Computed values

Crystal; Space group; Case; Functional; Remark; Result; experiment
MnRh2ZnSb; P4/nmm; -; r2SCAN meta-GGA; -; "modulus of rigidity (G) 49 GPa; Young modulus 129 GPa"; -
BaCu2O4; Cmmm, #65; -; HSE06 hybrid DFT; -; calculated E_gap 2.67 eV; -
Li2LaScO4; I-42m, #121; -; HSE06 hybrid DFT; -; magnetic moment 0.00 μB/atom; -
HgCd35Te28Se8; P-4m2; interstitial Ag; r2SCAN+rVV10; may include the filling of a band; binding energy of a single interstitial Ag atom 0.22 eV; -
ZrBe2; I4_1/amd, #141; -; r2SCAN meta-GGA; -; incompressibility 122 GPa; -
CaSi2; I4_1/amd, #141; -; r2SCAN meta-GGA; -; calculated E_gap 0.00 eV; band gap 0 eV (a metal, no gap)
Ac2O2S; P-3m1; -; r2SCAN+rVV10; -; incompressibility 98 GPa; -
gadolinite (Y2Be2FeSi2O10); -; -; HSE06 hybrid DFT; the magnetic order is undecided; magnetic moment 0.24 μB/atom; -
GdCu31O48; R3; -; r2SCAN+U; -; "density ρ 6.28 g cm⁻³; energy relative to competing phases 188 meV atom⁻¹"; -
Bi3Mn2SbSeS7; Cm, #8; -; r2SCAN+rVV10; -; "modulus of rigidity (G) 17 GPa; Young modulus 45 GPa"; -
ZrSn3O8; P-42_1m, #113; -; r2SCAN meta-GGA; -; magnetic moment 0.00 μB/atom; -
WFePt2; Pmmn, #59; -; r2SCAN meta-GGA; -; "modulus of rigidity (G) 130 GPa; Young modulus 336 GPa"; -